In₉AlGa₂Te₃Se₉ in #157 by PBE+D3(BJ) -> mean atomic volume 29.1 Å³ per atom
W₅Mo₂ in #69 by EAM (force field) -> mean atomic volume 15.8 Å³ per atom
LiBiI4 in Imma by DFT-PBEsol -> mean atomic volume 36.7 Å³ per atom
FeNiHf₂O₆ in #146 by CHGNet 0.3.0 (machine-learned potential) -> mean atomic volume 11.8 Å³ per atom
Cu₃Ni in #221 by MEAM (force field) -> mean atomic volume 11.6 Å³ per atom
Hf₂TiSnO₈ in #8 by RPBE -> mean atomic volume 14.0 Å³ per atom
SiGe in #40 by DFT-PBE -> mean atomic volume 22.0 Å³ per atom
LaO in #225 by DFT-PBEsol -> mean atomic volume 16.5 Å³ per atom
monoclinic HfO₂ by CHGNet 0.3.0 (machine-learned potential) -> mean atomic volume 11.7 Å³ per atom [experiment: volume = 11.53 Å³/atom (diffraction)]
Ru in Fm-3m by PET-OMat-S (machine-learned potential) -> mean atomic volume 13.8 Å³ per atom [experiment: Ru (P63/mmc): volume = 13.57 Å³/atom (diffraction)]
K₃ZnHg₂Sb₃ in #155 by revPBE+D3(BJ) -> mean atomic volume 33.1 Å³ per atom
Lu₂Sc₂AsP₃ in #139 by PET-MAD-S 1.6 (machine-learned potential) -> mean atomic volume 20.3 Å³ per atom
Fe3Co3NiPd2 in P31m by PET-OMat-S (machine-learned potential) -> mean atomic volume 12.3 Å³ per atom
CaCN₂ in #12 by rev-vdW-DF2 -> mean atomic volume 14.6 Å³ per atom [experiment: CaCN2 (R-3m): volume = 14.54 Å³/atom (diffraction)]
RuCS in #31 by DFT-PBE -> mean atomic volume 11.9 Å³ per atom
TaAs in I41md by DFT-PBE -> mean atomic volume 17.6 Å³ per atom